| Formula | Space group | Case | Functional | Result | expt. |
|---|---|---|---|---|---|
| AlGaO3 | No. 161 | neutral Al antisite on the Ga site (Al_Ga), supercell of 40 atoms | HSE06@PBE | calculated widest DOS gap near the Fermi level E_F 5.817 eV; calculated E_LUMO − E_HOMO 5.817 eV | AlGaO3 (alloy, R-3c): band gap = 6.45 eV (film, XPS energy-loss onset) |
| CoRuGeSi(001) slab | No. 4 | 9.4 Å thick | DFT (PBEsol) | density of states within about 0.2 eV of the Fermi energy 0.783 states/eV per atom; degree of spin polarisation around E_F -11.77 %; maximum spin magnetic moment on a single atom 0.868 Bohr magnetons | - |
| Sc2GeSiO7 | No. 8 | - | DFT (PBE) | average distance between Sc and its 6 nearest neighbours 2.143 Å | - |
| NbWSSe3 | Pmm2 | neutral W vacancy (next to 2 S and 4 Se), 24-atom cell | r2SCAN+rVV10 | density of states within about 0.4 eV of the Fermi energy 0.430 states/eV per atom | - |